{"compound": "half-Heusler ErAuSn", "space_group": "F-43m", "method": "SevenNet-0 (machine-learned potential)", "formation energy [eV/atom]": -0.86}
{"compound": "Ag2CuSn", "space_group": "Pmm2", "method": "DFT (PBEsol)", "formation energy [eV/atom]": 0.02}
{"compound": "epsilon-TiH2", "space_group": "I4/mmm", "method": "SevenNet-0 (machine-learned potential)", "remark": "doubtful: it relaxed to a cell whose proportions differ from the given one's by over 8%", "formation energy [eV/atom]": -0.53, "lab value": "formation enthalpy -144 kJ/mol (the most negative of five values that differ by 15%)"}
{"compound": "CoRu2Ni", "space_group": "P3m1", "method": "r2SCAN meta-GGA", "remark": "doubtful: it includes the strain energy of another functional's geometry", "formation energy [eV/atom]": 0.14}